TaZr2TiN4 [Pmm2], on the lattice of HfZr2TiN4
functional: rev-vdW-DF2
DOS near E<sub>F</sub> (about ±0.2 eV): 0.400 states/eV per atom

Cd<sub>2</sub>O<sub>6</sub>SbY [No. 146]
functional: DFT (PBEsol)
remark: without LO-TO splitting
maximum zone-center phonon frequency (no LO-TO splitting): 687 cm^-1

Cs2AuCdI [P4/nmm], at 6 GPa
functional: hybrid DFT (HSE06)
lowest optical phonon frequency at Γ (imaginary shown as negative): 14.75 cm^-1

CaCrOS [No. 36]
functional: DFT (r2SCAN)
net magnetization: 0.00 μ_B/atom

Cu2InGaO4 [P2/m]
functional: vdW-DF-C09
cell volume per atom: 12.4 Å³ per atom

At<sub>3</sub>Sc [No. 63]
functional: r²SCAN+D3(BJ)
reciprocal of the direction-averaged inverse hole effective mass: 0.356 m_e

Al<sub>2</sub>K<sub>2</sub>S<sub>3</sub>Se [No. 1]
functional: DFT (r2SCAN)
remark: doubtful
reciprocal of the direction-averaged inverse hole effective mass: 2.752 m_e

AsBa<sub>4</sub>Cl<sub>5</sub> [No. 71]
functional: DD-PBE0
theoretical direct band gap: 3.178 eV

Br<sub>6</sub>CdRbSc [No. 149]
functional: DFT (r2SCAN)
remark: doubtful
electron band mass: 1.44 m_e

tungsten trioxide [No. 60], at 6 GPa
functional: SevenNet-0 (machine-learned potential)
cell volume per atom: 12.9 Å³ per atom
measured: WO3 (P21/c) at ambient pressure: volume = 13.24 Å³/atom (diffraction)

Se<sub>2</sub>Te<sub>2</sub>TiZr [No. 156], +1% uniaxial strain along [11-20]
functional: DFT-LDA
DOS near E<sub>F</sub> (about ±0.2 eV): 0.349 states/eV per atom

Mn<sub>3</sub>Sn [No. 221]
functional: MS-PBEl
remark: not the ground state
DOS near E<sub>F</sub> (about ±0.2 eV): 0.781 states/eV per atom
mean magnitude of the group velocity on the Fermi surface: 2.463 10⁵ m/s
spin polarization ratio near the Fermi energy: -38.45 %
maximum local spin moment: 3.164 μB
measured: Mn3Sn (phase not stated): ordered moment = 3 μB (for Mn, approximate, non-collinear 120 degree order)

tiemannite (mercury selenide), -1% uniaxial strain along [111]
functional: MACE-MPA-0 (machine-learned potential)
remark: without LO-TO splitting
maximum zone-center phonon frequency (no LO-TO splitting): 106 cm^-1
measured: unstrained HgSe (F-43m): highest zone-centre phonon = 133 cm⁻¹ (90 K, Raman scattering)

GeO<sub>7</sub>Sc<sub>2</sub>Si [No. 8]
functional: MACE-MPA-0 (machine-learned potential)
θ<sub>D</sub>^el: 580.3 K

Cu<sub>2</sub>MgSrZn<sub>2</sub> [No. 164]
functional: HISS
theoretical VBM–CBM gap: 0.00 eV

CrSnS2 [R-3m]
functional: MACE-MPA-0 (machine-learned potential)
remark: not the ground state
cell volume per atom: 22.0 Å³ per atom